Calculated properties

Within PBEsol, the (110) face of diamond cubic Si (H-capped slab of thickness 15.5 Å) is found to have an electron affinity χ of 3.8 eV.
Ga at the Sn position (GaSn) (next to 4 S and 2 Se) in Sn4S5Se3 [R3m] (doped with 12.5% gallium) was studied in PBEsol+D3(BJ) (remark: doubtful: the moment doesn't fit the electron count, so bands are partly filled on this k-mesh), where its net μ_spin per cell equals 0.779 μ_B and its maximum site-projected spin moment equals 0.181 μ_B.
A neutral C vacancy (VC) (site 2 of 2) in graphite (C) [P63/mmc] (36 atoms per supercell) was studied in PBE, where its net μ_spin per cell equals 2 μ_B and its maximum site-projected spin moment equals 0.523 μ_B.
Ca2Pb3Sn2Sb [P-4m2] was studied in LDA (remark: doubtful: it includes the strain energy of another functional's geometry), where its mixing enthalpy with respect to P-4m2 Ca2Pb3Sn3 and P-4m2 Ca2Pb3Sb3 equals 1.857 meV/atom.
The (110) surface of zinc-blende GaP [F-43m] (11.7 Å film) was studied in PBE0@PBE, where its computed electronic band gap equals 2.5 eV. In experiments on bulk GaP (F-43m), the band gap is 2.26 eV (300 K).
A neutral O vacancy (VO) (next to 2 Ce and 2 Th) in Th2CeO6 [Immm] (36 atoms per supercell) was studied in PBEsol, where its net μ_spin per cell equals 2 μ_B and its maximum site-projected spin moment equals 0.486 μ_B.
A freestanding sheet of C2AsPTe was studied in PBE, where its vacuum work function equals 4.8 eV.
A neutral N interstitial in θ-TaN [P-6m2] (36-atom cell, N-rich) was studied in PBEsol, where its formation energy equals 4.4 eV.
Within PBEsol, the (001) surface of rock-salt YN [Fm-3m] (14.6 Å film) is found to have an electron affinity χ of 3.2 eV.
P at the Te position (PTe) (site 1 of 4) in MoTe4Br [P-1] (1 out of 16) was studied in r²SCAN+D3(BJ), where its lattice parameter along the a axis equals 6.875 Å, its lattice parameter b equals 7.733 Å, its c-axis lattice parameter equals 7.871 Å, its average of the 4 shortest interatomic distances from the doping site equals 2.648 Å and its relative change in volume per atom equals -2.006 %.
A slab cut parallel to the (110) plane of Co (thickness ≈ 8 Å, Ir substituted for the outermost Co) was studied in PBE+rVV10L, where its vacuum work function equals 5.2 eV.
Within PBE, the (010) face of monoclinic ZrO2 [P21/c] (10.4 Å slab) is found to have an electron affinity χ of 1.6 eV. When ZrO2 (phase not stated) is measured, the electron affinity is 2.07 eV.